Simulation summary

Compound & Symmetry & System & Method & Remark & Result & observed \\
\hline
Cs2KCrBrCl5 & I4mm & - & LAK & - & magnetic moment 0.3 μB per atom & - \\
MoWCo3 & Cc & - & PET-OMat-S (machine-learned potential) & without LO-TO splitting & highest zone-center phonon 325 cm⁻¹ & - \\
HfNbCoSi2 & C2/m & - & PET-OMat-S (machine-learned potential) & - & formation energy -0.8 eV per atom & - \\
YGe2 & I41/amd & +2% biaxial strain in the (001) plane & SCAN+rVV10 & - & density of states within about 0.2 eV of the Fermi level 0.328 states/eV per atom & - \\
Hf3Ga2 & P4/mbm & - & r2SCAN & - & density 11.73 g/cm³; mean distance to the nearest neighbour 2.682 Å; lattice constant a 7.226 Å; lattice constant c 3.660 Å; mean distance from the Ga site to its 9 nearest neighbours 2.798 Å & - \\
PtAgF6 & R-3 & uniaxial [1-100] strain of +1% & PET-MAD-S 1.6 (machine-learned potential) & - & energy relative to the unstrained cell -0.440 meV/atom; uniaxial stress, positive in tension 0.169 GPa & - \\
Pt4CoNiCu8 & P2/m & - & SOGGA & - & density of states within about 0.4 eV of the Fermi level 0.625 states/eV per atom; spin polarisation near the Fermi level -35.27 %; largest spin moment on one atom 1.682 μB & - \\
CH4N2O & P21212 & - & PBEsol+D3 & - & volume 8 Å³ per atom & - \\
C2H6P10S2 & P-1 & - & rVV10 & - & formation energy 0.1 eV per atom & - \\
TaAlRu & Pmma & - & SCAN+rVV10 & - & density of states within about 0.4 eV of the Fermi level 0.579 states/eV per atom & - \\
4H-Ge & P63/mmc & +1% uniaxial strain along [0001] & r2SCAN & - & mean transverse strain -0.120 % & - \\
PuIn & P4/mmm & - & PBEsol & - & density of states within about 0.4 eV of the Fermi level 2.348 states/eV per atom; spin polarisation near the Fermi level 78.19 %; largest spin moment on one atom 5.183 μB & - \\
Al2Ga2SSe5 & Cm & - & PBE0 & - & theoretical band gap 2.0 eV & - \\
A15 Nb3Sn & Pm-3n & +1% biaxial strain in the (001) plane & WC & - & density of states within about 0.2 eV of the Fermi level 1.385 states/eV per atom & - \\
ZnMn2TiO6 & R3 & - & PBEsol & - & bulk modulus 176 GPa & - \\
GeSc2S2Te2 & Imm2 & - & r2SCAN & - & volume 25 Å³ per atom & - \\
ZnSe & P63/mmc & - & r2SCAN & - & volume 23 Å³ per atom & ZnSe (F-43m): volume = 22.55 Å³/atom (diffraction) \\
AuCd2InSe4 & Cm & - & HSE06 & doubtful: it includes the strain energy of another functional's geometry & formation energy -0.6 eV per atom & - \\
Y2Ni3ZnGe4 & P-4m2 & P = 4 GPa & r2SCAN & - & change in volume -3.000 % & - \\
α-NiMoO4 & C2/m & +2.4% biaxial strain in the (001) plane, other dimensions held & MACE-MPA-0 (machine-learned potential) & - & energy relative to the unstrained cell 10.87 meV/atom; mean in-plane stress, positive in tension 5.331 GPa & - \\
Ta3Nb2CrC6 & P3m1 & - & LDA & doubtful: it includes the strain energy of another functional's geometry & formation energy -0.6 eV per atom & - \\
Co6Sn5Al & Cmmm & ferromagnetic (001) sheets with alternating magnetization & PBEsol & - & volume 14 Å³ per atom & - \\
K5AgO2Po & P4/mmm & - & WC & - & formation energy -1.1 eV per atom & - \\
IrB & Cmcm & - & MACE-MPA-0 (machine-learned potential) & - & volume 11 Å³ per atom & - \\
Ta3ZnN & Cmcm & P = 6 GPa & LDA & - & density of states within about 0.2 eV of the Fermi level 0.383 states/eV per atom & - \\
TlF & - & sheet & r2SCAN & - & ionization energy 6.1 eV & - \\
Cu2In3Bi & Fmm2 & - & PET-OMat-S (machine-learned potential) & - & bulk modulus 52 GPa & - \\
Ca2Zr2N5 & P4/mmm & lattice fixed to that of Ba2Zr2N5 & r2SCAN & - & mean distance to the nearest neighbour 2.308 Å; mean distance from the Ca site to its first shell of neighbours 3.234 Å & - \\
Ni8SbP2 & C2/m & - & optPBE-vdW & - & density of states within about 0.4 eV of the Fermi level 0.607 states/eV per atom & - \\
SnV2S5Te & P3m1 & biaxially strained by +1% in the (0001) plane & r2SCAN+D3(BJ) & - & magnetic moment 0.2 μB per atom & - \\
Hf2Ti4NiSb & Pm & biaxially strained by +1.6% in the (100) plane & PBEsol+DMFT & - & largest lasting moment of a d shell in the paramagnet 0.214 μB; largest instantaneous moment of a d shell 1.678 μB; mass enhancement of the quasiparticles 1.195 & - \\
Co3Rh5 & P4/mmm & - & r2SCAN & doubtful & lowest optical phonon at the zone centre (negative if imaginary) 76.95 cm⁻¹ & - \\